formula	symmetry	theory	volume [Å³/atom]	experiment
Bi₃AlInCu₃	P3m1, No. 156	r2SCAN+rVV10	22.5	-
Si₃As₄	P-43m, No. 215	r2SCAN+rVV10	21.4	-
Sr4CuO5	I-4	r2SCAN	15.7	-
VAg₂LiO₄	Pna2₁, No. 33	r2SCAN	13.1	-
Co₂BiYSe₅	P2₁/m, No. 11	r2SCAN+rVV10	24.2	-
Sc7Nb2B6O6	P-3m1	r2SCAN	10.3	-
Gd₂Ca₂O₅	Cmcm, No. 63	r2SCAN	14.6	-
Mn₂SBr₂	I-4m2, No. 119	r2SCAN+rVV10	26.3	-
TcOsTe₄	P2₁/c, No. 14	r2SCAN	22.9	-
SrScAlTiO6	P21/c	r2SCAN	13.0	-
CuFeSe2	P1	r2SCAN+rVV10	20.8	CuFeSe2 (P-42c): volume 21.12 Å³/atom (diffraction)
ZrZnBi₂O₆	Pba2, No. 32	r2SCAN+rVV10	13.5	-
Li₂NaB₃C₃	Pnma, No. 62	r2SCAN	8.3	-
TaSc₂MgS₆	F222, No. 22	r2SCAN+rVV10	20.3	-
W₃Zr₂B₃	Cmcm, No. 63	r2SCAN	13.1	-
MnSi (manganese monosilicide)	Cmcm, No. 63	r2SCAN	12.4	MnSi (P213): volume 11.82 Å³/atom (diffraction)